DFT results

At the r²SCAN+D3(BJ) level, TiS2 [P42/nmc] shows a second-order elastic constant C33 of 27.33 GPa, a second-order elastic constant C44 of 8.58 GPa and a Hill-averaged Poisson ratio of 0.273.
According to PET-OMAD-S (machine-learned potential), trigonal BeZn₂SeTe₂ [P3m1, #156] has a lowest zone-center optical phonon frequency (negative if imaginary) of 40.22 cm⁻¹.
At the HSE06 hybrid DFT level, cubic tellurium (Te) [Pm3̄m, #221] (at a pressure of 3 GPa) shows a V/N of 30 Å3/atom. Measurements on Te (P3121) at ambient pressure find a volume of 33.94 Å³/atom (diffraction).
At the DFT-LDA level, tetragonal ordered LiIn₀.₅Ga₀.₅Se₂ [I4̄2m, #121] shows a calculated minimum direct energy gap of 0.630 eV.
According to r²SCAN+rVV10, orthorhombic SrCuO₂ (-2% [010] uniaxial strain) has a density of states N(E) averaged over approximately E_F ± 0.2 eV of 0.361 states/eV per atom, a near-E_F spin polarization of -64.98 %, a maximum spin magnetic moment on a single atom of 0.564 μ_B, an E_strain of 2.097 meV atom⁻¹ and a uniaxial stress σ (positive in tension) of -2.560 GPa.
According to PET-MAD-S 1.6 (machine-learned potential), Pb2CdSSe2 [I4mm] (-0.8% biaxial strain in the (001) plane) has a V/N of 26 Å3/atom.
At the TPSS level, Nb2TiMo [P4/mmm] shows a density of states N(E) averaged over approximately E_F ± 0.2 eV of 1.348 states/eV per atom and an avg. Fermi velocity v_F of 3.852 10⁵ m/s.
At the SCAN level, monoclinic PdAuAg₂Bi₆ [P2, #3] shows a density of states N(E) averaged over approximately E_F ± 0.2 eV of 0.407 states/eV per atom.
At the MACE-MPA-0 (machine-learned potential) level, trigonal ordered LaAgZn₀.₅Cd₀.₅ [P3̄m1, #164] shows a G_VRH of 20.72 GPa, an E_Hill of 54.72 GPa, a second-order elastic constant C11 of 99.21 GPa, a second-order elastic constant C12 of 53.26 GPa, a second-order elastic constant C13 of 35.66 GPa and a second-order elastic constant C33 of 49.98 GPa.
At the PET-OMAD-S (machine-learned potential) level, monoclinic In₂Al₄AsPSb₄ [Cm, #8] (shear strain of +3.38% between the [001] and [010] directions) shows an E_strain of 2.483 meV atom⁻¹ and a shear stress of 0.830 GPa.
At the r2SCAN meta-GGA level, rhombohedral Sc₅CuSe₆S₂ [R3m, #160] ((0001)-plane biaxial strain: +1%) shows a V/N of 24 Å3/atom.
According to r2SCAN meta-GGA, rhombohedral Ga₆O [R3̄m, #166] has a V/N of 20 Å3/atom.
At the DFT-LDA level, trigonal Sn₂ZrS₄Te₂ [P3̄m1, #164] (-2.25% [112̄0] uniaxial strain) shows a density of states N(E) averaged over approximately E_F ± 0.2 eV of 0.317 states/eV per atom.
According to PBEsol+D3(BJ), naphthalene (C₁₀H₈) has a calculated minimum direct energy gap of 3.106 eV. When it is measured, the band gap is 5.5 eV (upper end of the quoted range of measured gaps).
At the DFT (PBEsol) level, monoclinic MoTa₂Nb₄ [C2/m, #12] shows a density of states N(E) averaged over approximately E_F ± 0.2 eV of 1.130 states/eV per atom.
At the rev-vdW-DF2 level, monoclinic NbWTe₄ [Cm, #8] shows a V/N of 26 Å3/atom.
According to r2SCAN meta-GGA, trigonal AcAgSeO₆ [P312, #149] has a R at 589 nm of 29.18 %, a RI at 589 nm of 1.494, an absorption index k at 589 nm of 1.489, a RI at 193 nm of 1.960 and an absorption index k at 193 nm of 0.279.
At the DFT (PBEsol) level, FeZnGe2O6 [R3] shows a density of states N(E) averaged over approximately E_F ± 0.2 eV of 0.491 states/eV per atom, a near-E_F spin polarization of -98.09 % and a maximum spin magnetic moment on a single atom of 3.473 μ_B.
According to HSE06 hybrid DFT, DyRbSe2 [R-3m] (remark: doubtful: the run may have ended in a false, metastable or unconverged electronic or spin state) has a calculated bandgap energy of 0.0 eV.
According to r²SCAN+D4, triclinic C₁₆H₁₁ITe [P1, #1] has a V/N of 12 Å3/atom.
At the HSE06 hybrid DFT level, tetragonal CoPt₆Sn [P4/mmm, #123] shows a calculated bandgap energy of 0.0 eV.
At the HSE06 hybrid DFT level, rhombohedral In₂Ga₄AlSb₇ [R3m, #160] shows a calculated bandgap energy of 0.5 eV.
At the HSE06 hybrid DFT level, Zr2FeAl3 [P63/mmc] (remark: not the ground state) shows a density of states N(E) averaged over approximately E_F ± 0.4 eV of 0.533 states/eV per atom and a near-E_F spin polarization of -3.36 %.
According to HSE06 hybrid DFT, HgMnTe2 [P3m1] (on the lattice of HgZnTe2) has a total magnetic moment per atom of 1.2 μ_B/atom.
According to r²SCAN+D3(BJ), orthorhombic arsenic monosulfide (AsS) [Cmc2₁, #36] (at a pressure of 4.5 GPa) has a lattice constant a of 11.27 Å, a unit-cell edge length b of 4.463 Å, a lattice constant c of 8.937 Å, a calculated density of 4.741 g/cm^3 and an average nearest-neighbor distance of 2.354 Å. Experiment gives AsS (realgar, P21/c) at ambient pressure a density of 3.6 g/cm³ (given as specific gravity).
According to BEEF-vdW, Sc4InGaN2 [P-6m2] has an E_form of -1.2 eV/atom.
At the r²SCAN+rVV10 level, trigonal HfCo₂P₂ [P3̄m1, #164] shows a density of states N(E) averaged over approximately E_F ± 0.2 eV of 0.759 states/eV per atom.
According to r²SCAN+rVV10, hexagonal Na₄SrCS [P6̄m2, #187] has a calculated bandgap energy of 0.0 eV.
According to r2SCAN meta-GGA, orthorhombic CoNi₄Au₃ [Cmmm, #65] has a total magnetic moment per atom of 0.6 μ_B/atom.
At the DFT (PBEsol) level, tetragonal MnFe₃Al₄ [P4/mmm, #123] (remark: without LO-TO splitting) shows a highest-frequency Γ mode without LO–TO splitting of 356 cm⁻¹.
At the DFT (PBEsol) level, orthorhombic Cu₃InSe₆ [Cmmm, #65] shows a calculated density of 6.189 g/cm^3, an average nearest-neighbor distance of 2.449 Å, a lattice constant a of 9.381 Å, a unit-cell edge length b of 11.42 Å, a lattice constant c of 3.903 Å and a mean distance between the Se site and its first-shell neighbors of 2.463 Å.
At the rev-vdW-DF2 level, Au2ClF3 [C2] shows a calculated bandgap energy of 0.0 eV.